wurtzite MgTe (P63mc)
functional: HSE06+D3
crystal density: 3.809 g/cm3
avg. NN distance rNN: 2.780 Å
unit-cell edge length a: 4.541 Å
lattice parameter c: 7.415 Å
minimum Mg–neighbor distance d_min: 2.780 Å
lab value: density 3.86 g/cm³ (wurtzite, calculated density), a = 4.54, c = 7.395 Å

monoclinic AgCu3O4 (P2)
functional: r2SCAN
crystal density: 6.453 g/cm3
avg. NN distance rNN: 1.939 Å
unit-cell edge length a: 5.936 Å
unit cell dimension b: 5.992 Å
lattice parameter c: 6.014 Å
cell angle beta (conventional cell): 119.3 degrees

rhombohedral Cd6S5Te (R3)
functional: r2SCAN
crystal density: 4.951 g/cm3
avg. NN distance rNN: 2.570 Å
unit-cell edge length a: 7.346 Å
lattice parameter c: 20.72 Å
mean distance d_avg of the 4 nearest atoms from the Cd site: 2.599 Å

monoclinic lithium metaarsenite (P21/m)
functional: HSE06+D3
crystal density: 3.601 g/cm3
avg. NN distance rNN: 1.795 Å
unit-cell edge length a: 5.246 Å
unit cell dimension b: 2.873 Å
lattice parameter c: 7.107 Å
cell angle beta (conventional cell): 101.5 degrees